Calculated properties

formula & space group & case & experiment & functional & remark & result \\
\hline
defect chalcopyrite CdGa$_{2}$Se$_{4}$ & I$\bar{4}$ & - & - & AM05 & - & formation energy -0.61 eV/atom \\
Mn$_{2}$PtPdNi$_{4}$ & Pmmm & - & - & r²SCAN & - & density of states within about 0.2 eV of the Fermi level 0.503 states/eV per atom; spin polarisation near the Fermi level -22.18 %; largest spin moment on one atom 3.750 μB \\
InGaO3 & R3c & - & - & DFT-LDA & - & formation energy -2.07 eV/atom \\
monoclinic LaTaO4 & P21/c & -0.5% uniaxial strain along [010] & unstrained LaTaO4 (P21/c): volume 13.59 Å³/atom (diffraction) & PET-OMAD-S (machine-learned potential) & doubtful: it relaxed to a cell whose proportions differ from the given one's by over 8% & volume 14.5 Å³/atom \\
InGa$_{2}$P$_{3}$ & Cm & [100] axis strained by +2.25%, remaining dimensions unchanged & - & GGA-PBEsol & - & computed band gap 0.93 eV \\
beta-Mn$_{2}$V$_{2}$O$_{7}$ & C2/m & uniaxial [100] strain of +1.5% & unstrained Mn2V2O7 (C2/m): volume 12.85 Å³/atom (diffraction) & SevenNet-0 (machine-learned potential) & - & volume 13.5 Å³/atom \\
NbMnSi & P-62m & - & - & GGA-PBEsol & - & computed band gap 0.00 eV \\
MnFeGe & P6$_{3}$/mmc & - & - & MACE-MPA-0 (machine-learned potential) & - & volume 12.5 Å³/atom \\
RuCo$_{2}$Ni$_{2}$Si$_{10}$ & R$\bar{3}$m & -1% (0001) biaxial strain & - & GGA-PBE & - & lattice constant a 3.764 Å; lattice constant c 48.56 Å; density 5.160 g/cm³; mean distance to the nearest neighbour 2.304 Å; shortest distance from Ni to its first shell of neighbours 2.302 Å; longest distance from Ni to its first shell of neighbours 2.412 Å \\
nantokite (CuCl) & - & - & volume 19.90 Å³/atom (diffraction) & GFN1-xTB (tight binding) & - & volume 20.9 Å³/atom \\
CsSbP$_{2}$O$_{8}$ & P$\bar{3}$ & uniaxial [0001] strain of -1.6% & - & r²SCAN & - & hole mass (harmonic mean over directions) 2.327 m_e \\
Co4NiSi10 & I4/m & -2.25% biaxial strain in the (001) plane, other dimensions held & - & GGA-PBEsol & - & mean distance to the nearest neighbour 2.264 Å; shortest distance from Ni to its first shell of neighbours 2.288 Å; longest distance from Ni to its first shell of neighbours 2.288 Å \\
B$_{4}$N$_{3}$P & P3m1 & - & - & MS2 & - & density of states within about 0.2 eV of the Fermi level 0.068 states/eV per atom \\
AlPO$_{4}$ & I$\bar{4}$ & - & - & MACE-MPA-0 (machine-learned potential) & - & lowest optical phonon at the zone centre (negative if imaginary) 106.8 cm⁻¹ \\
NbTiReWS$_{8}$ & Pmm2 & - & - & PBE+D3(BJ) & - & formation energy -0.96 eV/atom \\
ordered W$_{0.5}$Mo$_{0.5}$S$_{2}$ & - & two-dimensional structure, uniaxially strained in-plane by +1%, normal to a shortest lattice vector & - & GFN1-xTB (tight binding) & - & energy relative to the unstrained cell 1.201 meV/atom; uniaxial stress, positive in tension 1.150 N/m \\
Sr$_{3}$Ti$_{2}$NbO$_{9}$ & P4/mmm & - & - & DFT-LDA & - & formation energy -3.70 eV/atom \\
Na2TaNbO6 & R-3 & - & - & GGA-PBE & doubtful: it includes the strain energy of another functional's geometry & formation energy -2.60 eV/atom \\
Ti$_{2}$NBr & Pmm2 & -0.75% (001) biaxial strain & - & GGA-PBE & - & density of states within about 0.2 eV of the Fermi level 0.605 states/eV per atom; mean Fermi velocity 2.241 10⁵ m/s; energy relative to the unstrained cell 1.571 meV/atom; mean in-plane stress, positive in tension -2.255 GPa \\
ordered Hf$_{0.5}$Ti$_{0.5}$S$_{2}$ & P$\bar{3}$m1 & -2% (0001) biaxial strain & - & HSE & - & computed band gap 0.86 eV \\
Sc$_{2}$AsPO$_{8}$ & I$\bar{4}$m2 & +0.75% (001) biaxial strain & - & GGA-PBEsol & - & volume 11.2 Å³/atom \\
Zn2GeSiN4 & Pc & - & - & GGA-PBEsol & - & volume 10.8 Å³/atom \\
ordered Mg$_{0.2}$Zn$_{0.8}$O & I$\bar{4}$m2 & -3% (100) biaxial strain & - & SevenNet-0 (machine-learned potential) & - & volume 12.0 Å³/atom \\
Ga2AlAs2Sb & Imm2 & -1.5% uniaxial strain along [100] & - & DFT-LDA & - & volume 24.0 Å³/atom \\